formula; space group; case; method; remark; result; measured
TaWN2; Pmm2; Pmm2 order with 50% unlike pairs; DFT (PBEsol); -; volume per atom 10.3 A^3/atom; -
Ba2LaNbO6; No. 12; (001) biaxial strain, ε = -3.6%; r2SCAN meta-GGA; doubtful; electron band mass 0.83 m₀; -
anti-Ruddlesden-Popper Ca4Sb2O; I4/mmm; -3% biaxial strain in the (001) plane; DFT (PBE); -; volume per atom 24.9 A^3/atom; unstrained Ca4Sb2O (I4/mmm): volume 25.53 Å³/atom (diffraction)
TaSi2C3; P3m1; +0.5% biaxial strain in the (11-20) plane; DFT (PBE); -; "cell parameter a 3.183 Å; unit-cell parameter c 16.31 Å; density 6.362 g/cm3; average distance from each atom to its closest neighbor 1.947 Å; shortest Si nearest-neighbour distance 1.915 Å; distance from Si to its farthest first-shell neighbor 1.964 Å"; -
Na2MgZnAs2; P-4m2; -; PET-MAD-S 1.6 (machine-learned potential); -; lowest optical-branch frequency at the BZ center (negative for an imaginary mode) 105.1 cm-1; -
LaYCr2O6; No. 146; -; r2SCAN+rVV10; doubtful; electron band mass 1.00 m₀; -
Pb2MgS2Se; No. 156; -; revPBE; -; volume per atom 25.4 A^3/atom; -
PtO2; P63mc; -2% uniaxial strain along [1-100]; HSE06@PBE; -; calculated electronic band gap 2.85 eV; PtO2 (P-3m1): band gap 1.8 eV (nanostructure, quoted from Jin et al.)
BAl2N3; P3m1; at 12 GPa; DFT (PBEsol); -; volumetric strain -4.656 %; -
Bi2O2S; I4/mmm; -; DFT (PBE); -; volume per atom 18.6 A^3/atom; -
ZrTaCSi; No. 160; -; optB88-vdW; -; "N(E) within ~0.2 eV of EF 0.688 states/eV per atom; mean magnitude of the group velocity on the Fermi surface 3.740 10⁵ m/s"; -
NbRhCoAg; Pmmm; +3% biaxial strain in the (001) plane, other dimensions held; revTPSS; -; "N(E) within ~0.2 eV of EF 0.284 states/eV per atom; mean magnitude of the group velocity on the Fermi surface 3.560 10⁵ m/s"; -
ordered HgS0.5Se0.5; No. 156; (0001) biaxial strain, ε = -3%; WC; -; calculated electronic band gap 0.00 eV; -
NaTi2VF11; C2/m; -; PBE+U; -; "cell parameter a 8.940 Å; b lattice parameter 6.665 Å; unit-cell parameter c 7.493 Å; conventional-cell β 115.7 deg"; -
MnCoNi6; R-3m; at 16 GPa; DFT-LDA; -; calculated electronic band gap 0.00 eV; -
Hf4Zr2CS5; Cm; -; MACE-MPA-0 (machine-learned potential); doubtful: this method may have relaxed the cell to another structure than the given one; bulk modulus B 116 GPa; -
PbSiGe2; No. 156; (0001) biaxial strain, ε = +1.5%; DFT-LDA; -; total density of states (TDOS) at EF 0.259 states/eV per atom; -
Cd2SnMgSe4; No. 25; -; DFT (PBE); -; electron band mass 0.32 m₀; -
CuSbOSe; R3m; at 4 GPa; DFT (PBEsol); -; volumetric strain -4.645 %; -
CsKMgSe2; P-4m2; -; PET-OMAD-S (machine-learned potential); without LO-TO splitting; highest optical phonon frequency at Γ 255 cm-1; -
ordered Mg0.5Zn0.5O; No. 166; +2.4% [0001] uniaxial strain, lateral dimensions fixed; DFT (PBE); -; static dielectric constant ε0 21.1; -
Ni2CuSn; F-43m; at 4.5 GPa; r2SCAN meta-GGA; -; "N(E) within ~0.2 eV of EF 0.514 states/eV per atom; mean magnitude of the group velocity on the Fermi surface 6.625 10⁵ m/s"; -
ordered Si0.625Ge0.375; No. 215; (111) biaxial strain, ε = -2.4%; MACE-MPA-0 (machine-learned potential); -; "E_strained − E_unstrained 14.13 meV/atom; average in-plane stress (tensile positive) -4.589 GPa"; -
AlGe2TaO6; No. 225; pressure: 8 GPa; DFT (PBE); -; calculated electronic band gap 2.02 eV; -
ScAlO3; No. 12; (001) biaxial strain, ε = +0.8%; MACE-MPA-0 (machine-learned potential); -; "E_strained − E_unstrained 1.547 meV/atom; average in-plane stress (tensile positive) 2.656 GPa"; -
Ta5B2Si; I4/mcm; on the lattice of V5B2Si; vdW-DF; -; N(E) within ~0.4 eV of EF 0.345 states/eV per atom; -
2H-SiC; -; under uniaxial strain of -0.75% in the [11-20] direction; GFN1-xTB (tight binding); -; "hole conductivity effective mass (directional harmonic mean) 1.053 m₀; E_strained − E_unstrained 0.706 meV/atom; tension-positive uniaxial stress -2.664 GPa"; unstrained SiC (6H, P63mc): hole mass 1 m_e (single overall value)
HgPbF6; No. 123; -; PBE+D3; -; N(E) within ~0.2 eV of EF 0.128 states/eV per atom; -
SnMoS4; No. 156; pressure: 4 GPa; r2SCAN+rVV10; -; N(E) within ~0.2 eV of EF 0.196 states/eV per atom; -
Ag2In2SnSb; No. 115; -; RPBE; -; N(E) within ~0.2 eV of EF 0.405 states/eV per atom; -
TiMoN2; No. 166; -; r2SCAN meta-GGA; -; "N(E) within ~0.2 eV of EF 0.513 states/eV per atom; mean magnitude of the group velocity on the Fermi surface 5.379 10⁵ m/s"; -
ordered Hf0.5Zr1.5CrN3; No. 164; using the HfZr3Mo2N6 cell parameters; r2SCAN meta-GGA; doubtful; N(E) within ~0.4 eV of EF 0.710 states/eV per atom; -